Formula; Space group; System; Method; Result; experiment
orthorhombic antiperovskite Ba₃SiO; -; N(O) center, 1-in-8 replacement; LDA; "calculated largest energy gap near the Fermi level 0.209 eV; calculated HOMO-LUMO gap 0.000 eV"; undoped Ba3SiO (orthorhombic inverse perovskite, Pnma): band gap = 0.62 eV (ceramic, 300 K, diffuse reflectance)
Nb₄Pt; Fmmm, #69; (100) surface plane, d_slab = 6.9 Å; HSE06; DOS within ~0.2 eV of EF 0.972 states/eV per atom; -
Hf₂Zr₃TiN₆; C2/m, #12; Sc(Hf) center, 1-in-6 replacement; r²SCAN; "unit-cell parameter a 5.515 Å; b lattice parameter 9.567 Å; unit cell dimension c 5.544 Å; average nearest-neighbor distance at the 6-coordinate dopant site 2.238 Å; volume change per atom -0.193 %"; -
Fe₁₁Si₅; Pm-3m, #221; Pt(Fe) center (next to 3 Fe and 5 Si), 1-in-22 replacement; PBEsol; "DOS within ~0.4 eV of EF 0.745 states/eV per atom; spin polarisation near the Fermi level 32.67 %; net magnetic moment of the simulation cell (spin only) 26.47 Bohr magnetons; maximum atom-resolved spin moment 2.621 Bohr magnetons"; -